Simulation summary

Within PBEsol, Ta2WMoN4 (space group P3m1) is found to have a formation energy of -0.83 eV/atom.
orthorhombic CsRb3AuBr3 (space group Amm2, No. 38) was studied in BEEF-vdW, where its electron effective mass m* equals 0.65 m0.
Measurements on CaO (Fm-3m) find a = 4.811 Å and a density of 3.3 g/cm³ (lime, cubic). rock salt CaO (space group Fm-3m, No. 225) was studied in r²SCAN, where its unit cell dimension a equals 4.795 Å, its density equals 3.379 g/cm3, its avg. NN distance rNN equals 2.397 Å and its average distance between Ca and its 6 nearest neighbours equals 2.397 Å.
Within HSE06, tetragonal Li2CdSiSe4 (space group I-4, No. 82) (-1.6% [100] uniaxial strain) is found to have a cell length c of 11.20 Å, a density of 4.031 g/cm3, an avg. NN distance rNN of 2.396 Å, a smallest first-neighbour distance of silicon of 2.278 Å, a longest center-to-vertex distance in the Si coordination polyhedron of 2.279 Å and an average transverse strain of 0.548 %.
cubic Ca4Fe (space group Pm-3m, No. 221) (lattice fixed to that of Ca4Pt) was studied in SCAN, where its DOS near EF (about ±0.2 eV) equals 0.649 states/eV per atom, its spin polarisation of the electronic states near the Fermi level equals -2.20 % and its maximum atom-resolved spin moment equals 2.580 μB.
Within PBEsol, orthorhombic W2IrCo (space group Pmmm, No. 47) is found to have a formation energy of -0.12 eV/atom.
Experiment gives unstrained HfSiO4 (I41/amd) a volume of 10.73 Å³/atom (diffraction). Within LDA, zircon-type HfSiO4 (+3% equibiaxial strain in (001)) is found to have a V/N of 10.9 Å³/atom.
Within PBEsol, monoclinic FrAgCu2Se2 (space group C2/m, No. 12) is found to have a polycrystalline shear wave velocity of 1.227 km s⁻¹ and a θD^el of 130.1 K.
Within LDA, rhombohedral ScAgSe2 (space group R3m, No. 160) (-1.5% [0001] uniaxial strain) is found to have a strain energy Es of 1.664 meV/atom and a uniaxial stress (+ tensile, − compressive) of -1.569 GPa.
Within MACE-MPA-0 (machine-learned potential), rhombohedral BiFeO3 (-1.5% [0001] uniaxial strain) is found to have a lowest q = 0 optical phonon frequency ν_opt (minus sign if imaginary) of 83.38 cm⁻¹.
Within MACE-MPA-0 (machine-learned potential), monoclinic RbLiCd3O4 (space group Cm, No. 8) is found to have a modulus of rigidity (Hill average) of 24.42 GPa, a modulus of elasticity (Hill average) of 64.42 GPa, a Poisson's ratio (Voigt–Reuss–Hill average) of 0.319, a speed of sound (longitudinal, polycrystalline) of 4.073 km s⁻¹, a polycrystalline shear wave velocity of 2.098 km s⁻¹ and a θD^el of 275.2 K.
cubic CrGe4 (space group Im-3m, No. 229) was studied in HISS, where its lowest q = 0 optical phonon frequency ν_opt (minus sign if imaginary) equals -83.94 cm⁻¹.
trigonal HfZr2C3 (space group P3m1, No. 156) (-0.8% equibiaxial strain in (0001)) was studied in HSE06, where its unit cell dimension a equals 3.549 Å, its cell length c equals 8.829 Å, its density equals 6.846 g/cm3, its avg. NN distance rNN equals 2.181 Å, its smallest first-neighbour distance of carbon equals 2.177 Å and its longest center-to-vertex distance in the C coordination polyhedron equals 2.200 Å.
tetragonal LaCo2PbSi (space group I4mm, No. 107) was studied in PBEsol, where its V/N equals 18.3 Å³/atom.
Within SCAN, chalcopyrite CdGeAs2 (space group I-42d) (+3% uniaxial strain along [110]) is found to have a strain energy Es of 5.216 meV/atom and a uniaxial stress (+ tensile, − compressive) of 2.233 GPa.
In the lab, Si (P63/mmc) shows a band gap of 1.2 eV (4-layer polytype, optical transmission). hexagonal diamond Si (space group P63/mmc) was studied in LDA, where its calculated bandgap energy equals 0.28 eV.
LiCuInAlTe3S (space group P1) was studied in r²SCAN, where its hole eff. mass (directional harmonic avg.) equals 0.426 m0, its maximum phonon frequency at Γ (simulation cell) equals 386.9 cm⁻¹ and its energy of mixing ΔE_mix (reference states: LiCuInAlTe4 and LiCuInAlS4, both in space group I-4) equals 21.73 meV/atom.
Within LDA, MoW3O6 (space group R3) is found to have a calculated bandgap energy of 0.00 eV.
Within LAK, V2CP MAX phase (space group P63/mmc) is found to have a formation energy of -0.72 eV/atom.
Within r²SCAN, rhombohedral BaNi3 (space group R-3m, No. 166) (+2% [0001] uniaxial strain) is found to have a DOS near EF (about ±0.2 eV) of 0.832 states/eV per atom, an avg. Fermi velocity vF of 3.133 10⁵ m/s, a strain energy Es of 2.958 meV/atom and a uniaxial stress (+ tensile, − compressive) of 2.440 GPa.
As measured, CuRhO2 (R-3m) has an optical gap of 1.9 eV (roughly, at an unstated temperature, by diffuse reflectance, on a powder). monoclinic CuRhO2 (space group C2/m, No. 12) was studied in PBEsol0, where its calculated bandgap energy equals 3.02 eV.
Within PBEsol, cubic Ti3Sn (space group Pm-3m, No. 221) (-0.5% [111] uniaxial strain) (remark: doubtful) is found to have an avg. Fermi velocity vF of 1.918 10⁵ m/s.
hexagonal W4GaC2As (space group P-6m2, No. 187) was studied in PBEsol, where its lowest q = 0 optical phonon frequency ν_opt (minus sign if imaginary) equals 35.99 cm⁻¹.
Within PET-MAD-S 1.6 (machine-learned potential), cubic BaTiF6 (space group Fm-3m, No. 225) is found to have a formation energy of -3.92 eV/atom.